Simulation summary

According to r2SCAN, tetragonal LaHgAl₃ (space group No. 107) (remark: doubtful) has a density of states within about 0.2 eV of the Fermi level of 0.346 states/eV per atom.
According to SCAN, L10 iron platinum (space group No. 123) has a density of states within about 0.2 eV of the Fermi level of 0.576 states/eV per atom, a mean Fermi velocity of 5.719 10⁵ m/s, a spin polarisation near the Fermi level of -51.73 % and a largest spin moment on one atom of 3.217 μB. Experiment gives it an ordered moment of 2.8 μB (for Fe, by neutron diffraction, on a bulk sample).
At the LDA level, NiAs-type SnCu (space group P63/mmc) shows a density of states within about 0.2 eV of the Fermi level of 0.313 states/eV per atom and a mean Fermi velocity of 11.97 10⁵ m/s.
At the PBEsol level, tetragonal BaPd₂P₂ (space group No. 139) (initialized in the I4/mmm phase) shows a density of states within about 0.2 eV of the Fermi level of 0.397 states/eV per atom, a shear modulus (Hill average) of 51.79 GPa, a Young's modulus (Hill average) of 134.2 GPa, an energy relative to the P4/mmm structure of 38.04 meV/atom, a Poisson's ratio (Hill average) of 0.295 and a longitudinal speed of sound in a polycrystal of 4.885 km/s.
According to PBEsol, trigonal W₄MoCAs₄ (space group No. 156) has a density of states within about 0.2 eV of the Fermi level of 0.482 states/eV per atom.
At the LDA level, hexagonal zirconium nitride (ZrN) (space group No. 194) (-1.5% biaxial strain in (112̄0), no Poisson relaxation) shows a density of states within about 0.2 eV of the Fermi level of 0.242 states/eV per atom, an energy relative to the unstrained cell of 11.38 meV/atom and a mean in-plane stress, positive in tension of -10.94 GPa.
At the BLYP level, rhombohedral ordered Zr₀.₄Ti₀.₆N (space group No. 166) (under 3 GPa pressure) shows a density of states within about 0.2 eV of the Fermi level of 0.395 states/eV per atom.
At the PBEsol level, rhombohedral PdAuAgPb (space group No. 166) (under 5 GPa pressure) shows a density of states within about 0.2 eV of the Fermi level of 0.323 states/eV per atom.
At the PBE level, stannite copper manganese tin sulfide (space group No. 121) (under uniaxial strain of +1.5% in the [100] direction, other dimensions fixed) shows a density of states within about 0.2 eV of the Fermi level of 0.117 states/eV per atom, a spin polarisation near the Fermi level of 18.27 %, a largest spin moment on one atom of 3.985 μB and an energy relative to the unstrained cell of 1.465 meV/atom. In experiments on unstrained Cu2MnSnS4 (I-42m), the ordered moment is 4.28 μB (single crystal, for Mn, 2 K, single-crystal neutron diffraction).
At the PBE level, tetragonal YLi₂B₂C (space group No. 139) shows a density of states within about 0.2 eV of the Fermi level of 0.325 states/eV per atom.
At the PBEsol level, tetragonal BaRh₂B₂ (space group No. 139) shows a density of states within about 0.2 eV of the Fermi level of 0.249 states/eV per atom.
According to PW91, monoclinic antimony pentasulfide (Sb₂S₅) (space group No. 12) has a density of states within about 0.2 eV of the Fermi level of 0.297 states/eV per atom.
According to optB88-vdW, tetragonal LuNi₂Si₂ (space group No. 139) (-3% (001) biaxial strain) has a density of states within about 0.2 eV of the Fermi level of 0.722 states/eV per atom, an energy relative to the unstrained cell of 15.17 meV/atom and a mean in-plane stress, positive in tension of -5.787 GPa.
At the revPBE level, orthorhombic MnCoB₄ (space group No. 25) (+1.2% (001) biaxial strain) shows a density of states within about 0.2 eV of the Fermi level of 0.264 states/eV per atom.
According to PBEsol, Ag2InSn (space group P4/mmm) has a density of states within about 0.2 eV of the Fermi level of 0.325 states/eV per atom and a mean Fermi velocity of 11.57 10⁵ m/s.
At the LDA level, TiWO5 (space group Amm2) (+0.75% biaxial strain in the (100) plane) shows a density of states within about 0.2 eV of the Fermi level of 0.090 states/eV per atom, an energy relative to the unstrained cell of 2.352 meV/atom and a mean in-plane stress, positive in tension of 3.903 GPa.
At the PBE+D3(BJ) level, BiSbTe4 (space group P-6m2) shows a density of states within about 0.2 eV of the Fermi level of 0.710 states/eV per atom.
At the PBEsol level, Heusler Co₂FeGe (remark: doubtful) shows a density of states within about 0.2 eV of the Fermi level of 0.826 states/eV per atom and a spin polarisation near the Fermi level of -53.55 %.
At the LDA+SOC level, trigonal platinum ditelluride (PtTe₂) (space group No. 164) shows a density of states within about 0.2 eV of the Fermi level of 0.455 states/eV per atom and a mean Fermi velocity of 5.619 10⁵ m/s.
According to LDA (VWN), orthorhombic PtPdSi₂ (space group No. 31) has a density of states within about 0.2 eV of the Fermi level of 0.254 states/eV per atom.
At the PBEsol level, cubic indium bismuthide (InBi) (space group No. 216) (remark: doubtful) shows a density of states within about 0.2 eV of the Fermi level of 0.127 states/eV per atom.
At the WC level, rhombohedral Ru₂Pt (space group No. 155) shows a density of states within about 0.2 eV of the Fermi level of 1.060 states/eV per atom.
According to PW91, trigonal SnSi₄C₃Ge₂ (space group No. 156) has a density of states within about 0.2 eV of the Fermi level of 0.157 states/eV per atom.
According to RPBE, L12-ordered Fe₃Pt (under 9 GPa pressure) has a density of states within about 0.2 eV of the Fermi level of 1.051 states/eV per atom, a spin polarisation near the Fermi level of -64.22 % and a largest spin moment on one atom of 2.698 μB. Measurements on Fe3Pt (ordered fcc, Pm-3m) at ambient pressure find an ordered moment of 2.7 μB (for Fe).
At the LDA level, orthorhombic ordered Hf₀.₂₅Zr₀.₅Ti₀.₂₅N (space group No. 25) (-3% (001) biaxial strain) shows a density of states within about 0.2 eV of the Fermi level of 0.346 states/eV per atom.
According to PBEsol, orthorhombic CoPdNiSi₆ (space group No. 44) has a density of states within about 0.2 eV of the Fermi level of 0.171 states/eV per atom.
According to TPSS, Nb₂CAs MAX phase has a density of states within about 0.2 eV of the Fermi level of 0.350 states/eV per atom.
At the rSCAN level, rhombohedral Li₂Ag₄ZnPb (space group No. 166) (-1.2% (0001) biaxial strain) shows a density of states within about 0.2 eV of the Fermi level of 0.267 states/eV per atom.
According to optB88-vdW, rhombohedral CuTlO₂ (space group No. 166) (under 6 GPa pressure) has a density of states within about 0.2 eV of the Fermi level of 0.879 states/eV per atom, a mean Fermi velocity of 2.450 10⁵ m/s and a largest spin moment on one atom of 0.000 μB.
At the LAK level, tetragonal Sr₂TiIrS₆ (space group No. 87) shows a density of states within about 0.2 eV of the Fermi level of 0.412 states/eV per atom.
At the LDA level, monoclinic Mn₃Ni₃Sn₂ (space group No. 6) shows a density of states within about 0.2 eV of the Fermi level of 0.791 states/eV per atom, a spin polarisation near the Fermi level of -2.55 % and a largest spin moment on one atom of 3.288 μB.
At the r2SCAN+rVV10 level, trigonal WSSe (space group No. 156) (cell parameters taken from GeSSe) shows a density of states within about 0.2 eV of the Fermi level of 0.387 states/eV per atom and a mean Fermi velocity of 3.059 10⁵ m/s.